DFT-r2SCAN predicts that the Ga(Ta) defect in ditantalum silicide (I4/mcm) (sublattice concentration 1/16) has a lattice constant a of 6.182 Å, a lattice constant c of 5.009 Å, a mean distance from the doped site to its 15 nearest neighbours of 3.015 Å and a change in volume per atom of -0.363 %.
r2SCAN+SOC gives the Ti(Hf)× defect in hafnium titanium molybdenum nitride (HfTiMo₂N₂) (Pm) (supercell size: 24 atoms) a density of states within about 0.4 eV of the Fermi level of 0.456 states/eV per atom.
DFT-r2SCAN gives titanium vanadium carbide (Ti₂VC₂) (C2/m) a volume of 11.5 Å³/atom.
Stillinger-Weber (force field) gives Zn3CdSSe2Te (Pm) a volume of 24.7 Å³/atom.
DFT-r2SCAN gives a neutral Ge vacancy in Sn2Ge3SiN8 (R3m) (28-atom cell) a net spin moment of the cell of 4 μB and a largest spin moment on one atom of 0.651 μB.
DFT-r2SCAN predicts that copper indium telluride(100) (Pmn2₁) (11.0 Å thick layer) has an electron affinity of 4.00 eV.
As measured, HfO2 (P21/c) has a band gap of 5.9 eV. HLE17 predicts that cotunnite hafnium oxide (Pnma) has a calculated widest gap near the Fermi level of 3.816 eV and a calculated gap between filled and empty levels of 3.816 eV.
DFT (LDA) predicts that the Ti-Ir-Rh compound Ti₂Ir₅Rh (I4/mmm) (remark: doubtful: it includes the strain energy of another functional's geometry) has an energy of mixing from TiIr3 and TiRh3 in the Pm-3m structure of -1.546 meV/atom.
PBEsol+D3(BJ) predicts that a free-standing 2D crystal of Bi₂S₂Te (R-3m) (2 ML) has an electron affinity of 4.89 eV.
N12 predicts that the (100) surface of cadmium mercury sulfide (Cd₂HgS₃) (Cmc2₁) (12.4 Å thick layer) has an electron affinity of 4.31 eV.
PBEsol+DMFT predicts that VZr₄CN₄ (I4mm) has a largest lasting moment of a d shell in the paramagnet of 2.251 μB and a largest instantaneous moment of a d shell of 2.601 μB.
DFT-HSE06 gives dihafnium nitride(10-10) (P-3m1) (16.7 Å thick layer) a work function of 3.54 eV.
DFT-PBEsol predicts that the Srᵢ× defect in strontium silver oxide (Sr₅AgO₆) (C2/m) (supercell size: 36 atoms) (remark: doubtful: a label or description may not fit the structure that was computed) has a density of states within about 0.4 eV of the Fermi level of 0.243 states/eV per atom.
DFT-HSE06 gives the (100) surface of Ca2BeN2 (I4/mmm) (3.5 Å film) a calculated smallest direct gap of 0.857 eV.
MACE-MPA-0 (machine-learned potential) predicts that the Al(In) defect (4-fold site) in indium sulfide (In₃S₄) (I4₁/amd) (sublattice concentration 1/12) has a substitution energy of -1.00 eV.
r2SCAN+SOC gives the Au-Ag-In compound AuAgIn (P3m1) (remark: doubtful) a density of states within about 0.4 eV of the Fermi level of 0.280 states/eV per atom.
DFT-PBEsol gives MgYGaS4 (Imma) a median energy of the optical transitions of 5.423 eV.
DFT-HSE06 gives the Hf(Ti)× defect (next to 3 C and 3 N) in Ti₃HfC₂N₂ (R-3m) (supercell size: 32 atoms) a density of states within about 0.4 eV of the Fermi level of 0.253 states/eV per atom.
r2SCAN+D3(BJ) predicts that vanadium cadmium iodide (VCdI₄) (C2/m) has a mean electron effective mass of 0.47 m_e.
MACE-MPA-0 (machine-learned potential) gives HgCd₂S₂Se (Cmc2₁) a formation energy of -0.49 eV/atom.
GAM predicts that AgAu3Al2 (Amm2) (remark: doubtful: it relaxed to a cell whose proportions differ from the given one's by over 8%) has a volume of 17.1 Å³/atom.
DFT-PBEsol predicts that the (101) surface of nickel germanide (NiGe₄) (P4/nbm) (3.8 Å thick layer) has a work function of 4.76 eV.
DFT-PBEsol gives the Ti-Cu-Al compound Ti₃Cu₂Al₄ (C2/m) a formation energy of -0.36 eV/atom.
r2SCAN+D4 gives barium silver indium phosphide (BaAgInP₂) (C2/m) a formation energy of -0.59 eV/atom.
PET-OMAD-S (machine-learned potential) gives the Li(In)× defect in lithium indium gallium telluride (Li₂InGaTe₄) (I-4) (40-site supercell, all Δμ = 0 relative to the elemental phases) a formation energy of 0.76 eV.
PET-OMat-S (machine-learned potential) predicts that the Rh(Zn) defect in rock salt zinc oxide (sublattice concentration 1/16) has a substitution energy of 2.88 eV.
v2-sregTM predicts that the V(As)× defect in magnesium nickel arsenide (MgNi₄As₂) (P4₂/mnm) (supercell size: 28 atoms) has a density of states within about 0.4 eV of the Fermi level of 0.638 states/eV per atom.
DFT (LDA) predicts that the Pd-Cu-Sn compound PdCuSn₄ (Fmmm) has a density of states within about 0.4 eV of the Fermi level of 0.410 states/eV per atom.
PET-OMat-S (machine-learned potential) gives silver gallium sulfide (Ag₂GaS₃) (Cc) a bulk modulus of 58 GPa.
DFT-PBEsol gives Al substituting for Si in Hf2TiSiO8 (I-4m2) (1 in 4) a net spin moment of the cell of 0.906 μB and a largest spin moment on one atom of 0.098 μB.
DFT-r2SCAN gives Ca2TeF2 (Fmmm) a shear modulus (Hill average) of 31.68 GPa, a Young's modulus (Hill average) of 80.81 GPa, a Poisson's ratio (Hill average) of 0.275, a longitudinal speed of sound in a polycrystal of 4.953 km/s, a transverse speed of sound in a polycrystal of 2.758 km/s and an elastic Debye temperature of 339.1 K.
r2SCAN+SOC predicts that the (11-20) surface of zirconium titanium arsenide (Zr₃TiAs₄) (P3m1) (9.3 Å thick layer) has a density of states within about 0.2 eV of the Fermi level of 0.570 states/eV per atom.